Crystal	Space group	Case	Functional	Remark	Result	observed
alpha-AlLi₃H₆	-	-	r2SCAN	-	volumetric mass density 1.03 g cm⁻³; signed distance to the hull of all other phases (positive above) -31 meV atom⁻¹; cohesive energy Ec 2.57 eV/atom	density = 1.02 g/cm³
KBaLaTiO5	P4/nmm	-	r2SCAN	-	formation energy -3.1 eV/atom	-
Ti5Nb	P-62m	-	r2SCAN	-	formation energy 0.0 eV/atom	-
MnCuSeI	Pmm2, No. 25	-	r2SCAN+rVV10	-	formation energy -0.5 eV/atom	-
Ga7Sb5Te3	R3m	-	HSE06	-	calculated bandgap energy 0.9 eV	-
CaNi2O4	I41/a	-	r2SCAN+U	-	maximum local magnetic moment 0.99 μ_B; μ_0M_s 0.00 T; lowest energy among non-FM spin configurations, referenced to FM -0.6 meV per magnetic atom	-
Ni₄YCa	F4̄3m, No. 216	element: H	r2SCAN	-	average binding energy of interstitial H 0.47 eV/atom; volumetric swelling on hydrogen uptake 27.8 %; hydrogen atoms accommodated per host formula unit 6; energy above competing phases after full H insertion 97 meV atom⁻¹; volume increment on hydrogen uptake, ΔV/N_H 4.2 Å^3	-
Ag₂S	P42₁2, No. 90	-	HSE06	-	calculated bandgap energy 0.5 eV	Ag2S (α, monoclinic): band gap = 1.0 eV (298 K, approximate value)
Li3Gd5Pt3Te9	P31m	-	r2SCAN+rVV10	-	formation energy -1.3 eV/atom	-
WHfB₄	Immm, No. 71	-	r2SCAN	-	magnetization M 0.0 Bohr magnetons per atom	-
Co₄Cr₂GeTe	P4/mmm, No. 123	-	PBE	-	formation energy 0.1 eV/atom	-
In2TiBr6	Fm-3m	-	HSE06	-	calculated smallest valence-to-conduction band separation at the same k-point 2.31 eV	-
Sc₂AgCsS₄	R3̄m, No. 166	-	HSE06	-	calculated smallest valence-to-conduction band separation at the same k-point 2.87 eV	-
Ge5As2Te	C2/m	-	r2SCAN+rVV10	the crystal is unstable	−ΔE_rxn for O₂ uptake 5.85 eV per molecule	-
K3Cu3MnF12	C2/c	double counting: following, kelvin: 1200	PBEsol+DMFT at 1200 K, paramagnetic	-	maximum persistent local moment μ_loc (one Cartesian component, paramagnetic DMFT) 3.9 μ_B; maximum DMFT instantaneous local moment √⟨m_z²⟩ 3.97 μ_B	-
Bi₄Pd₃Th₃	I4̄3d, No. 220	-	PBE	-	atomic volume 26 Å3/atom	-
Zn₂Au₂U	I4/mmm, No. 139	-	PBE	-	atomic volume 20 Å3/atom	-
Heusler InZrAu₂	-	-	PBE	-	shear modulus μ 25 GPa; elastic modulus 70 GPa	-
Lu₂BaSe₄	Cmcm, No. 63	-	r2SCAN	-	formation energy -2.2 eV/atom	-
Mo₂FeO₆	P4₂/mnm, No. 136	-	r2SCAN+U	-	current spin polarization along the optimal direction 0.0 %; maximal altermagnetic spin-splitting energy 0.00 eV; mean altermagnetic band splitting 0.000 eV; stabilization energy of the best altermagnetic state over the best non-altermagnetic state -38.4 meV per magnetic atom	-
AgBi2O2I3	P4/nmm	-	HSE06	-	calculated smallest valence-to-conduction band separation at the same k-point 1.39 eV	-
Mg2SiS4	I-4	-	PBE	-	calculated smallest valence-to-conduction band separation at the same k-point 3.24 eV	-
α-ZrNI	-	-	r2SCAN	-	−ΔE_rxn for O₂ uptake 6.45 eV per molecule; O₂ mass uptake (step 1) 10.3 %	-
Co₃O₅B	P2/m, No. 10	-	r2SCAN	-	atomic volume 9 Å3/atom	Co3O5B (Pbam): volume = 9.47 Å³/atom (diffraction)